Computed values

Formula & Symmetry & Theory & Result & experimental value \\
\hline
Ge & P42/mnm & r2SCAN shifted to the HSE06 gap & long-wavelength index of refraction 3.52; electronic part of the relative permittivity (ε$_{el}$) 12.4; index of refraction at 589 nm 5.13; birefringence Δn at long wavelengths 0.150; Δn(589 nm) 0.137; direct optical absorption onset E$_{onset}$ at 1 μm⁻¹ 1.72 eV & Ge (Fd-3m): electronic permittivity 15.8; Ge (diamond, Fd-3m): refractive index 4 (300 K) \\
Ag2 Ca1 Se2 & P$\bar{3}$m1, #164 & r²SCAN & average volume per atom 23.1 A^3/atom & - \\
WCoP & Pnma & r²SCAN & plasma frequency 2.61 eV; RMS Fermi velocity 2.94 ×10⁵ m/s; ρ$_{0λ}$ product 22.1 ×10⁻¹⁶ Ω m²; smallest principal plasma frequency 1.81 eV; maximum plasma energy ħω_p 3.11 eV; product of bulk resistivity and mean free path (ρ$_{0λ}$) along the optimal axis 14.8 ×10⁻¹⁶ Ω m² & - \\
Al2 Nb6 Ni1 & P$\bar{6}$2m, #189 & r²SCAN & resistivity × MFP, worst axis 30.8 ×10⁻¹⁶ Ω m² & - \\
Mg3 Pd1 Zn1 & C2/m, #12 & r²SCAN & real dielectric function ε$_1$(633 nm) -22; imaginary part of the dielectric function at 633 nm 22 & - \\
Ca1 Cr1 Np1 O6 & C2/c, #15 & r²SCAN & n-type DOS effective mass 6.6 m_e; conduction-band effective DOS at 300 K 4.3e+20 per cm³; separation between the lowest conduction band and the next one of the same spin 0.00 eV; energy distance to the bottom of the conduction band of opposite spin 1.10 eV; effective mass of holes 3.5 m_e; m$_h$* (DOS) 1.9 m_e & - \\
Al1 S2 Se1 Y4 & P2/m, #10 & r²SCAN & stiffness matrix element C$_{44}$ 66.0 GPa; stiffness matrix element C$_{55}$ 61.8 GPa; stiffness matrix element C$_{66}$ 49.2 GPa; stiffness matrix element C$_{15}$ -16.0 GPa; stiffness matrix element C$_{25}$ 26.6 GPa; stiffness matrix element C$_{35}$ 5.6 GPa & - \\
Ni2 Pd1 Zn8 & C2/m, #12 & r²SCAN & Ni–Zn nearest-neighbor distance 2.50 Å; minimum Zn–Zn interatomic distance 2.55 Å; Pd–Zn nearest-neighbor distance 2.67 Å & - \\
barium iridium trioxide & R$\bar{3}$m, #166 & r²SCAN & average volume per atom 14.0 A^3/atom & BaIrO3 (Pm-3m): volume 13.79 Å³/atom (diffraction) \\
TbRh4B4 & P42/nmc & r²SCAN & plasma frequency 3.73 eV; RMS Fermi velocity 3.57 ×10⁵ m/s; ρ$_{0λ}$ product 13.8 ×10⁻¹⁶ Ω m²; smallest principal plasma frequency 3.09 eV; maximum plasma energy ħω_p 4.01 eV; product of bulk resistivity and mean free path (ρ$_{0λ}$) along the optimal axis 12.5 ×10⁻¹⁶ Ω m² & - \\
anti-Ruddlesden-Popper Ca$_4$P$_2$O & - & r²SCAN & energy separation ΔE to the next valence band 0.00 eV & - \\
La2In2Sn & C2/m & r²SCAN & density of states at the Fermi energy including spin-orbit interaction 0.16 per eV per atom & - \\